{"formula": "Cd2Be", "sg": "Amm2, #38", "xc": "PBE", "ΔE_f [eV atom⁻¹]": 0.3}
{"formula": "ScInAlGaN4", "sg": "P2/m", "xc": "PBE", "remark": "doubtful: it includes the strain energy of another functional's geometry", "ΔE_f [eV atom⁻¹]": -0.6}
{"formula": "HfSc2PbO6", "sg": "P4/mmm, #123", "xc": "SevenNet-0 (machine-learned potential)", "ΔE_f [eV atom⁻¹]": -2.5}
{"formula": "Ga2InScO6", "sg": "R3, #146", "xc": "WC", "ΔE_f [eV atom⁻¹]": -2.2}
{"formula": "MnZrGe", "sg": "Pnma, #62", "xc": "PBE", "ΔE_f [eV atom⁻¹]": -0.6}
{"formula": "WZrCs2Cl6", "sg": "P-3m1, #164", "xc": "r²SCAN", "remark": "doubtful: it includes the strain energy of another functional's geometry", "ΔE_f [eV atom⁻¹]": -1.6}
{"formula": "Ru2SrBaO6", "sg": "Imm2, #44", "xc": "AM05", "remark": "doubtful: it includes the strain energy of another functional's geometry", "ΔE_f [eV atom⁻¹]": -2.0}
{"formula": "Li2Ba", "sg": "P6/mmm, #191", "xc": "PBEsol", "ΔE_f [eV atom⁻¹]": 0.1}
{"formula": "lanthanum iron oxide", "sg": "R-3c, #167", "xc": "PBEsol", "ΔE_f [eV atom⁻¹]": -2.5, "experiment": "LaFeO3 (Pnma): formation enthalpy = -1374 kJ/mol (298 K)"}
{"formula": "Sn4S2TeSe", "sg": "Pm, #6", "xc": "PBE", "remark": "doubtful: it includes the strain energy of another functional's geometry", "ΔE_f [eV atom⁻¹]": -0.4}
{"formula": "WGeO4", "sg": "P4/mmm, #123", "xc": "r²SCAN", "remark": "doubtful: it includes the strain energy of another functional's geometry", "ΔE_f [eV atom⁻¹]": -1.5}
{"formula": "NbZrTa2Si8", "sg": "Amm2", "xc": "r2SCAN+SOC", "remark": "doubtful: it includes the strain energy of another functional's geometry", "ΔE_f [eV atom⁻¹]": -0.4}
{"formula": "potassium metagallate", "sg": "P4/mmm, #123", "xc": "rev-vdW-DF2", "ΔE_f [eV atom⁻¹]": -1.5}
{"formula": "FeCo8Ni", "sg": "P3m1", "xc": "PBEsol", "ΔE_f [eV atom⁻¹]": 0.0}
{"formula": "PtSn2S5Se", "sg": "P3m1, #156", "xc": "PET-OMat-S+D3(BJ) (machine-learned potential)", "ΔE_f [eV atom⁻¹]": -0.5}
{"formula": "vacancy-ordered double perovskite rubidium hexachlorostannate(IV)", "xc": "PBEsol", "ΔE_f [eV atom⁻¹]": -1.6, "experiment": "formation enthalpy = -1529 kJ/mol (powder, 298 K, solution calorimetry)"}